At the optB86b-vdW level, marcasite CrSb$_2$ shows a cell volume per atom of 22.6 Å^3/atom. When CrSb2 (Pnnm) is measured, the volume is 22.59 Å³/atom (diffraction).

According to PBE0, magnesium tantalum oxide (MgTa$_2$O$_6$) (P4$_2$/mnm) has a cell volume per atom of 11.4 Å^3/atom. Experiment gives it a volume of 11.38 Å³/atom (diffraction).

According to HSEsol, hauerite (MnS$_2$) (Pa$\bar{3}$) has a cell volume per atom of 18.3 Å^3/atom. Experiment gives MnS2 (Pa-3) a volume of 18.76 Å³/atom (diffraction).

At the HSE06 level, alpha-V$_2$C shows a cell volume per atom of 10.5 Å^3/atom. In the lab, V2C (Pbcn) shows a volume of 10.99 Å³/atom (diffraction).

According to r2SCAN0, trirutile-type NiTa$_2$O$_6$ has a cell volume per atom of 11.2 Å^3/atom. In the lab, it shows a volume of 11.33 Å³/atom (diffraction).

According to RPBE, Ba3Dy2P4S16 (Pbcn) has a cell volume per atom of 27.8 Å^3/atom. In the lab, it shows a volume of 24.72 Å³/atom (293 K, diffraction).

According to HSE06, vacancy-ordered double perovskite Rb2SnBr6 (Fm-3m) has a cell volume per atom of 36.5 Å^3/atom.

At the SCAN level, orthorhombic SrHfO$_3$ (Pnma) shows a cell volume per atom of 13.5 Å^3/atom.

According to LAK, PbFeO(BO3) (Pnma) has a cell volume per atom of 12.9 Å^3/atom. As measured, it has a volume of 12.43 Å³/atom (diffraction).

According to r2SCANh, B5 Ba1 K1 O9 (P2$_1$/c) has a cell volume per atom of 12.4 Å^3/atom. As measured, it has a volume of 12.29 Å³/atom (296 K, diffraction).

According to r2SCAN0, NbPt$_3$ intermetallic (P2$_1$/m) has a cell volume per atom of 15.3 Å^3/atom. In the lab, it shows a volume of 15.35 Å³/atom (diffraction).

According to rev-vdW-DF2, α-GeSe has a cell volume per atom of 23.4 Å^3/atom. In experiments on GeSe (Pnma), the volume is 22.57 Å³/atom (diffraction).